Crystal	Space group	Case	Functional	Remark	Result	lab value
Rh8Li3ZnGe4	I4/mmm	-	GAM	-	formation energy per atom -0.6 eV/atom	-
AuCu3-type YPd3	-	-	DFT (LDA)	-	density of states N(E) averaged over approximately E_F ± 0.2 eV 0.526 states/eV per atom; average v_F 4.298 10⁵ m/s	-
LuZnSbO	P4/nmm	-	DFT (r2SCAN)	-	formation energy per atom -1.8 eV/atom	-
Fe5Co6Ga	Cmmm	+0.75% shear strain between [001] and [010]	DFT (r2SCAN)	-	density of states N(E) averaged over approximately E_F ± 0.4 eV 0.274 states/eV per atom; spin polarisation of the electronic states near the Fermi level 9.21 %; largest on-site spin moment 3.092 Bohr magnetons; energy relative to the unstrained structure 0.298 meV per atom; shear stress τ 1.112 GPa	-
Au5Ag	P-62m	-	DFT (r2SCAN)	-	density of states N(E) averaged over approximately E_F ± 0.2 eV 0.279 states/eV per atom	-
Ti2Zn3Al3	Pmmm	-	DFT (LDA)	doubtful: it includes the strain energy of another functional's geometry	formation energy per atom -0.4 eV/atom	-
AuCu2GeTe4	Aem2	-	SevenNet-0 (machine-learned potential)	-	formation energy per atom -0.1 eV/atom	-
Fe6IrPtAl8	I4/mmm	-	vdW-DF-C09	doubtful	magnetic moment 0.2 μ_B/atom	-
LuCu5	F-43m	-	r2SCAN-L	-	formation energy per atom -0.2 eV/atom	formation enthalpy -112.8 kJ/mol (powder, direct synthesis calorimetry)
P2OS2	C2/m	-	DD-PBE0	-	theoretical E_g^dir 1.895 eV	-
Ge2SnSiO8	Pmmm	+1% uniaxial strain along [001]	evGW0@PBEsol	-	theoretical E_g^dir 4.004 eV	-
ZrTi2Pt3Si3	P3m1	+2% biaxial strain in the (0001) plane	vdW-DF-C09	-	direction-averaged hole mass m_h (harmonic mean) 0.645 m₀	-